Simulation summary

Crystal	Symmetry	Case	Method	Remark	Theoretical smallest direct gap [eV]	measured
MoSe$_{2}$	-	2D slab, uniaxial strain ε$_{yy}$ = +1%, y in-plane and ⊥ shortest lattice vector	GFN1-xTB (tight binding)	-	1.261	-
orthorhombic CdAs	#61	biaxially strained by +0.8% in the (001) plane	PBEsol	doubtful: the gap is so narrow that the bands may be crossed or inverted	0.395	-
LiCl	Fm-3m	on the lattice of LiBr	PBE0@PBE	-	7.540	unstrained LiCl (Fm-3m): band gap 9.4 eV
trigonal Ga$_{2}$AlN$_{3}$	#164	P = 8 GPa	HSE06@PBE	-	3.964	Ga2AlN3 (alloy, P63mc): band gap 4.09 eV (film, photoluminescence peak)
Ca2ZrSnO6	P4/mmm	at 10 GPa	PBEsol	-	3.415	-
α-Ga$_{4}$GeO$_{8}$	-	P = 12 GPa	HSE06@PBE	-	4.508	-
ZB InP	-	ε$_{biax}$ = -4.5% in the (001) plane, all other strains zero	HSE06@PBE	-	1.599	unstrained InP (F-43m): band gap 1.35 eV (300 K)
wurtzite GaN	#186	-	HSE06+D3(BJ)-ATM	-	2.923	band gap 3.3 eV (298 K)
ZrSSe	-	2D slab	LDA	-	1.136	-
4H-ZnS	-	-	PBE	-	2.045	band gap 3.85 eV (4H)
anatase-type ZrO$_{2}$	-	-	GW (G0W0 from PBEsol)	-	5.896	ZrO2 (monoclinic, P21/c): smallest direct gap 5.3 eV (electron energy loss spectroscopy)
orthorhombic CdZnSSe	#26	uniaxial strain ∥ [010]: +2.4%, transverse dimensions constant	r²SCAN	-	1.469	Cd0.5Zn0.5S0.5Se0.5 (wurtzite, P63mc): band gap 2.43 eV (film, 300 K, optical transmission)